First-principles data

formula & space group & system & functional & remark & result & experiment \\
\hline
ordered SnS1.5Se0.5 & No. 156 & S_Sn^{×} defect (site 2 of 4), supercell size: 36 atoms, reference: pure elements & r2SCAN+rVV10 & doubtful: it includes the strain energy of another functional's geometry & formation enthalpy 2.7 eV & - \\
YF & - & sheet & HSE06 hybrid DFT & - & computed energy band gap 0.0 eV & - \\
MoTaSe4 & No. 187 & Va_Mo^{×} defect, 24 atoms per supercell & PBE+D3(BJ) & - & density of electronic states g(E) within roughly 0.4 eV on either side of the Fermi level 0.681 states/eV per atom & - \\
Nb2TiVO8 & Cm & - & r2SCAN meta-GGA & - & magnetic moment 0.2 μB/atom & - \\
ordered Ge0.5Si0.5O2 & No. 65 & N_O defect (next to 1 Ge and 2 Si), +2% equibiaxial strain parallel to (001), a {001} plane of the underlying tetragonal lattice, N doping level 12.5% & DFT (PBEsol) & - & computed energy separation between the highest filled and lowest empty states 0.130 eV & - \\
MoNbN2 & No. 187 & Sb_Mo defect, 1 out of 9 & r2SCAN+SOC & - & density of electronic states g(E) within roughly 0.4 eV on either side of the Fermi level 0.346 states/eV per atom & - \\
HfSn4S10 & C2/m & - & r2SCAN+rVV10 & doubtful: it includes the strain energy of another functional's geometry & formation energy per atom -0.8 eV atom⁻¹ & - \\
CoSbS & No. 198 & - & r2SCAN meta-GGA & - & computed width of the largest electronic gap close to E_F 0.778 eV; computed energy separation between the highest filled and lowest empty states 0.778 eV & CoSbS (Pbca): optical gap 0.62 eV (roughly, below 200 K, by extrapolating the optical absorption edge, on a single crystal) \\
gamma-GaSe & R3m & - & rVV10 & - & formation energy per atom -0.6 eV atom⁻¹ & GaSe (P-6m2): formation enthalpy -159 kJ/mol (298 K) \\
Mo2S2SeTe & P3m1 & Al substituting for Mo (site 4 of 4), 1 in 12 & r2SCAN+rVV10 & doubtful & net spin magnetization integrated over the cell 0.125 μB; maximum local spin moment 0.147 μB & - \\
TaGe2 & - & (0001) film, roughly 9 Å in thickness, outermost Ge sites occupied by Al & r2SCAN meta-GGA & - & density of electronic states g(E) within roughly 0.2 eV on either side of the Fermi level 0.586 states/eV per atom & - \\
CuAgHf4 (100) surface & No. 12 & 17.0 Å thick film & DFT (PBEsol) & - & ⟨d_NN⟩ 2.837 angstrom; film thickness measured between the outermost atomic centers 14.87 angstrom; shortest interatomic distance d_min 2.756 angstrom & - \\
β-Ga2O3 (001) surface & - & 5.6 Å thick film & r2SCAN+D3(BJ) & - & ionization potential 7.1 eV & - \\
PbCaB4C4 & No. 97 & - & optB88-vdW & - & electron effective mass 0.30 m_e & - \\
NbTa5N6 & No. 189 & - & DFT (PBEsol) & without LO-TO splitting & maximum zone-center phonon frequency (no LO-TO splitting) 711 1/cm & - \\
2H-WTe2 & - & sheet, N = 2 layers & HSE06@PBE & - & computed energy band gap 1.3 eV & WTe2 (6-layer polytype, Pmn21): band gap 0.03 eV (film, doped, 2 layers, 10 K, ARPES) \\